First-principles data

* Hg2Zn3S3Te2 [R3m]: PET-OMAD-S (machine-learned potential) shear modulus (VRH average) 19.22 GPa, E_Hill 51.57 GPa, C11 75.55 GPa, C12 41.64 GPa, C13 37.51 GPa, C33 109.1 GPa
* Mn4Fe2AlPb [I4/mmm]: HSE06 (remark: doubtful) shear modulus (VRH average) 48.88 GPa, E_Hill 120.0 GPa, ω_max(Γ) of the simulation cell 263.2 1/cm, Poisson's ratio (Hill) 0.228, v_L (polycrystal) 4.443 km/s, polycrystalline transverse sound velocity 2.638 km/s
* Nb6IrSn [Pm-3]: PET-MAD-S 1.6 (machine-learned potential) shear modulus (VRH average) 60.02 GPa, E_Hill 159.0 GPa, C11 258.4 GPa, C12 97.77 GPa, C44 49.31 GPa, Poisson's ratio (Hill) 0.325
* YTl2BiSe2S2 [P2/m]: SevenNet-0 (machine-learned potential) shear modulus (VRH average) 15.34 GPa, E_Hill 40.58 GPa, ω_max(Γ) of the simulation cell 224.3 1/cm, E_mix (ref. YTl2BiS4 and YTl2BiSe4, both P2/m) -1.727 meV/atom, Poisson's ratio (Hill) 0.323, v_L (polycrystal) 2.956 km/s
* LuAlO3 [P21/m]: PBEsol shear modulus (VRH average) 65.36 GPa, E_Hill 171.3 GPa, Poisson's ratio (Hill) 0.310, v_L (polycrystal) 6.080 km/s, polycrystalline transverse sound velocity 3.189 km/s
* cubic perovskite BaSiO3 [Pm-3m]: LDA shear modulus (VRH average) 147.3 GPa, E_Hill 360.5 GPa, C11 317.2 GPa, C12 167.6 GPa, C44 231.3 GPa
* Ti2Cr2CN [Imma]: MACE-MPA-0 (machine-learned potential) shear modulus (VRH average) 147.5 GPa, E_Hill 368.4 GPa, ω_max(Γ) of the simulation cell 582.1 1/cm, E_mix (ref. TiCrN and TiCrC, both P4/nmm) 11.85 meV/atom, Poisson's ratio (Hill) 0.249, v_L (polycrystal) 8.670 km/s
* LiZrPdAl [F-43m]: PBEsol shear modulus (VRH average) 70.40 GPa, E_Hill 177.3 GPa, C11 181.4 GPa, C12 93.25 GPa, C44 96.32 GPa
* CsK4ClI4 [Immm]: MACE-MPA-0 (machine-learned potential) shear modulus (VRH average) 5.60 GPa, E_Hill 14.38 GPa, ω_max(Γ) of the simulation cell 131.2 1/cm, E_mix (ref. Cs5ClI4 and K5ClI4, both Immm) 9.395 meV/atom, Poisson's ratio (Hill) 0.285, v_L (polycrystal) 2.479 km/s
* Li2InAlS2Se2 [C2]: PET-OMat-S (machine-learned potential) shear modulus (VRH average) 18.24 GPa, E_Hill 46.98 GPa, Poisson's ratio (Hill) 0.288, v_L (polycrystal) 4.275 km/s, polycrystalline transverse sound velocity 2.334 km/s, Debye temperature derived from elastic moduli 270.9 K
* BeHg3S4 [P-43m]: PET-MAD-S 1.6 (machine-learned potential) shear modulus (VRH average) 23.24 GPa, E_Hill 62.19 GPa, C11 83.35 GPa, C12 54.42 GPa, C44 31.93 GPa, Poisson's ratio (Hill) 0.338
* Sb3O4Br [P4/mmm]: PBEsol+D3 shear modulus (VRH average) 45.19 GPa, E_Hill 115.1 GPa, C11 166.5 GPa, C12 104.3 GPa, C13 43.73 GPa
* half-Heusler ZrRhBi: PET-OMat-S+D3(BJ) (machine-learned potential) shear modulus (VRH average) 62.69 GPa, E_Hill 165.3 GPa, C11 235.6 GPa, C12 109.7 GPa, C44 62.51 GPa, Poisson's ratio (Hill) 0.318
* LiZrRhSn [F-43m]: PET-MAD-S 1.6 (machine-learned potential) shear modulus (VRH average) 50.30 GPa, E_Hill 132.3 GPa, C11 160.3 GPa, C12 98.63 GPa, C44 69.80 GPa, Poisson's ratio (Hill) 0.315
* YTi3 [Cmcm]: PET-OMat-S (machine-learned potential) shear modulus (VRH average) 29.28 GPa, E_Hill 77.45 GPa, Poisson's ratio (Hill) 0.322, v_L (polycrystal) 4.874 km/s, polycrystalline transverse sound velocity 2.495 km/s, Debye temperature derived from elastic moduli 303.9 K
* BaTaNbO6 [Cm]: MACE-MPA-0 (machine-learned potential) shear modulus (VRH average) 39.38 GPa, E_Hill 101.7 GPa, Poisson's ratio (Hill) 0.291, v_L (polycrystal) 4.820 km/s, polycrystalline transverse sound velocity 2.617 km/s, Debye temperature derived from elastic moduli 343.0 K
* Ta3Ti2CN4 [P3m1]: SevenNet-l3i5 (machine-learned potential) shear modulus (VRH average) 152.2 GPa, E_Hill 386.7 GPa, C11 485.4 GPa, C12 186.1 GPa, C13 121.7 GPa, C33 706.5 GPa
* Mg2GeO4 [Imma]: rigid-ion Morse (force field) shear modulus (VRH average) 79.14 GPa, E_Hill 202.2 GPa, Poisson's ratio (Hill) 0.277, v_L (polycrystal) 7.854 km/s, polycrystalline transverse sound velocity 4.359 km/s, Debye temperature derived from elastic moduli 659.1 K [experiment: Mg2GeO4 (Pnma): transverse speed of sound = 4.22 km/s (polycrystal, 98.3% dense, 293 K, ultrasonic); Mg2GeO4 (olivine structure, Pnma): longitudinal speed of sound = 7.31 km/s (polycrystal, bulk density 4.038 g/cm3); Mg2GeO4 (spinel, Fd-3m): shear modulus = 110 GPa (single crystal, 298 K)]
* CdHg4Te5 [I-4m2]: PET-MAD-S 1.6 (machine-learned potential) shear modulus (VRH average) 8.89 GPa, E_Hill 24.72 GPa, C11 54.80 GPa, C12 23.21 GPa, C13 35.15 GPa, C33 43.31 GPa [experiment: Hg0.8Cd0.2Te (alloy, F-43m): Young's modulus = 48.1 GPa (single crystal, (111) face, Bridgman-grown)]
* L12 Pd3Sn [Pm-3m]: PET-OMAD-S (machine-learned potential) shear modulus (VRH average) 63.54 GPa, E_Hill 169.4 GPa, C11 235.3 GPa, C12 136.1 GPa, C44 75.03 GPa, Poisson's ratio (Hill) 0.333
* TiNbMo [Imma]: SevenNet-0 (machine-learned potential) shear modulus (VRH average) 32.88 GPa, E_Hill 93.03 GPa, Poisson's ratio (Hill) 0.415, v_L (polycrystal) 5.589 km/s, polycrystalline transverse sound velocity 2.135 km/s, Debye temperature derived from elastic moduli 274.3 K
* lonsdaleite Si: PET-OMAD-S (machine-learned potential) shear modulus (VRH average) 49.81 GPa, E_Hill 125.1 GPa, C11 157.7 GPa, C12 57.97 GPa, C13 37.96 GPa, C33 186.2 GPa [experiment: Si (Fd-3m): shear modulus = 66.2 GPa, Young's modulus = 165 GPa (bulk)]
* Ag3CuCl4 [I-42m]: GFN1-xTB (tight binding) shear modulus (VRH average) 6.50 GPa, E_Hill 18.64 GPa, C11 51.80 GPa, C12 43.84 GPa, C13 43.56 GPa
* BaTa2O6 [P-31m]: PET-OMat-S (machine-learned potential) shear modulus (VRH average) 35.65 GPa, E_Hill 94.26 GPa, C11 203.9 GPa, C12 106.9 GPa, C13 44.86 GPa, C33 90.86 GPa